Computed values

According to r2SCAN+rVV10, bismuth-V has a ΔHf of 0.19 eV per atom.

At the r²SCAN level, RbGdPt6Be2 (P6/mmm) shows a ΔHf of -0.68 eV per atom.

According to r2SCAN+rVV10, monoclinic manganese metavanadate has a ΔHf of -2.50 eV per atom. When it is measured, the formation enthalpy is -2.303 eV/atom (298 K, calorimetry).

According to PBE0, SrSiF6 (strontium hexafluorosilicate) (R-3m) has a magnetic moment of 0.00 μB per atom.

At the r2SCAN+rVV10 level, Ho2LuScS6 (R3) shows a ΔHf of -2.32 eV per atom.

According to r²SCAN, BaNi4BeAs3 (Cmcm) has a ΔHf of -0.51 eV per atom.

According to r2SCAN+rVV10, Na2Sn3Br8 (P-4m2) has a calculated minimum vertical gap between the valence and conduction bands of 1.21 eV.

According to PBE, Hf3Ir5B2 (P4/mbm) has a mean atomic volume of 14.6 Å³/atom. Experiment gives it a volume of 14.25 Å³/atom (diffraction).

At the PBE level, Ti3Si4Sb2 (Cmcm) shows a density of 5.48 g/cc, a decomposition energy ΔEd (compound minus competing phases) of 24 meV per atom, an E_coh of 4.89 eV per atom and a total density of states (TDOS) at EF of 0.36 per eV per atom.

At the r2SCAN+rVV10 level, PbF3 (Cmme) shows a Pb s character of the valence band edge of 35 %.

According to r²SCAN, W3ReB2 (Fmm2) (no spin) has a ΔHf of -0.26 eV per atom.

According to r²SCAN, Co2VAl (Fm-3m) has a bulk elastic modulus of 206 GPa.

According to r²SCAN, FePt5Ga2 (Cmmm) has a mean atomic volume of 14.7 Å³/atom.

According to HSEsol, Ba2PtHfO6 (Fm-3m) has a mean atomic volume of 13.3 Å³/atom.

At the GW (G₀W₀@r2SCAN) level, SrZr2SnS6 (Pmn2_1) (start: r²SCAN) shows a calculated bandgap energy of 2.01 eV.

At the PBE level, ScUS3 (Cmcm) shows a density of 6.06 g/cc, a decomposition energy ΔEd (compound minus competing phases) of 24 meV per atom, an E_coh of 5.60 eV per atom and a total density of states (TDOS) at EF of 0.35 per eV per atom.

At the r²SCAN level, Ti3Co4Ge3 (Imm2) (no spin) shows a ΔHf of -0.52 eV per atom.

According to r2SCAN+rVV10, hexagonal lithium zinc antimonide has a density of 5.39 g/cc, a decomposition energy ΔEd (compound minus competing phases) of -52 meV per atom and an E_coh of 2.47 eV per atom. In the lab, LiZnSb (P63mc) shows a density of 5.222 g/cm³ (GaGeLi type).

According to r2SCAN+U, brownmillerite (tetracalcium aluminoferrite) has a ΔHf of -2.92 eV per atom. Experimentally, Ca2FeAlO5 (Ima2) has a formation enthalpy of -5080 kJ/mol for Ca4Al2Fe2O10 (298 K).

According to r²SCAN, PbF2 (lead fluoride) (P4/nmm) has a magnetic moment of 0.00 μB per atom.

According to r²SCAN, LuTaFe4 (F-43m) has a density of 11.09 g/cc, a decomposition energy ΔEd (compound minus competing phases) of 23 meV per atom, an E_coh of 5.21 eV per atom and a total density of states (TDOS) at EF of 0.53 per eV per atom.

At the r²SCAN level, MgIn2Te4 (I-4) shows a magnetic moment of 0.00 μB per atom.

According to r²SCAN, NpRu2Si (Fm-3m) has a magnetic moment of 0.76 μB per atom.

At the r2SCAN+rVV10 level, Sb2S3 (Cm) shows a magnetic moment of 0.00 μB per atom.

According to evGW0 from PBE, vacancy-ordered double perovskite potassium hexachloropalladate(IV) (Fm-3m) has a minimum vertical QP gap in eigenvalue-only self-consistent GW with fixed W (evGW0) of 3.48 eV.

According to r2SCAN+U, Sr5Cr5O14 (R-3m) has a site magnetic moment (max.) of 2.30 μ_B, a net magnetization of 0.00 T, a spin polarization ratio at the Fermi energy (absolute value) of 99 % and a min(E_non-FM) − EFM of -68 meV per magnetic atom.

According to r²SCAN, Fe6Zn2C (Fm-3m) has a modulus of rigidity (G) of 36 GPa and an E-modulus of 102 GPa.

At the r2SCAN+U+rVV10 level, brownmillerite-type Ca2Cr2O5 shows a ΔHf of -2.69 eV per atom.

According to r²SCAN, Pd2Sb (Pnma) has a ΔHf of -0.42 eV per atom.

According to PBE, LaMgIO6 (P-31c) has a density of 5.12 g/cc and an E_coh of 4.68 eV per atom.

According to r2SCAN+rVV10, Rb4CdAs2 (R-3m) has a ΔHf of -0.52 eV per atom.

According to r2SCAN+rVV10, NaBO2 (R-3c) has a modulus of rigidity (G) of 24 GPa and an E-modulus of 64 GPa.